With r²SCAN+rVV10, we obtain for HgBeO₂ (#71) a computed lowest direct bandgap of 1.29 eV.
Calculations on Mg₂Al₂O₅ (#8) with r²SCAN yield a computed lowest direct bandgap of 4.72 eV.
Calculations on Cr2VO5 (P-1) with r²SCAN+U yield a computed lowest direct bandgap of 0.80 eV.
With r²SCAN, we obtain for Ca₂SnSiTe₆ (#12) a computed lowest direct bandgap of 0.38 eV.
Calculations on HgTa₄O₁₁ (#46) with HSEsol yield a computed lowest direct bandgap of 4.68 eV, a computed band gap in the presence of spin-orbit coupling of 4.56 eV, a density of 9.34 g/cc and an energy relative to competing phases of 6 meV atom⁻¹.
Calculations on Cu₇O₄(AsO₄)₂ (#2) with HSE06 yield a computed lowest direct bandgap of 2.39 eV.
Calculations on Ca3AgRuO6 (R-3c) with HSE06 yield a computed lowest direct bandgap of 2.29 eV.
With HSE06, we obtain for LaRuSiO₅ (#2) a computed lowest direct bandgap of 1.30 eV and a density of 5.93 g/cc.
With HSE06, we obtain for LiBa3RuO6 (R-3c) a computed lowest direct bandgap of 2.91 eV.
Calculations on Ti2TcO6 (P-31m) with HSE06 yield a computed lowest direct bandgap of 2.64 eV.
Experimentally, AgAlO2 (Pna21) has a band gap of 2.95 eV (orthorhombic β). Calculations on AgAlO2 (Pna21) with HSE06 yield a computed lowest direct bandgap of 2.64 eV and a computed band gap in the presence of spin-orbit coupling of 2.35 eV.
When MgSiN2 (Pna21) is measured, the smallest direct gap is 6.35 eV (film, optical transmittance). Calculations on chalcopyrite MgSiN₂ with HSE06 yield a computed lowest direct bandgap of 4.96 eV.
With r²SCAN+rVV10, we obtain for Co₂Sb₂Se₅ (#11) a computed lowest direct bandgap of 0.39 eV.
Calculations on CoMoF₇ (#74) with HSE06+D3 yield a computed lowest direct bandgap of 2.42 eV and a density of 3.49 g/cc.
Measurements on MgTe (F-43m) find a band gap of 3.5 eV (quoted in the Experimental column of Table 1). Calculations on MgTe (#216) with HSE06 yield a computed lowest direct bandgap of 3.28 eV.
With HSE06, we obtain for BiSbCl8 (P21/c) a computed lowest direct bandgap of 2.70 eV.
With HSE06, we obtain for MgV₂S₃ (#167) a computed lowest direct bandgap of 3.22 eV.
With r²SCAN+rVV10, we obtain for PdZrF₈ (#7) a computed lowest direct bandgap of 1.35 eV.
With HSE06, we obtain for LiBe₃O₂(BO₃) (#4) a computed lowest direct bandgap of 8.57 eV.
In the lab, Sr3V2O8 (R-3m) shows a band gap of 3.45 eV (powder, 295 K, UV-visible diffuse reflectance). With HSE06, we obtain for Sr3V2O8 (R-3m) a computed lowest direct bandgap of 5.48 eV.
With r²SCAN+rVV10, we obtain for Zn3SnO5 (P63/mmc) a computed lowest direct bandgap of 1.54 eV.
With r²SCAN+rVV10, we obtain for HfO(C₂O₄) (#62) a computed lowest direct bandgap of 3.67 eV.
With r²SCAN+U, we obtain for Ru2VO6 (P21) a computed lowest direct bandgap of 0.23 eV.
Calculations on HC(NH2)2FeS2 (P-1) with HSE06 yield a computed lowest direct bandgap of 2.98 eV.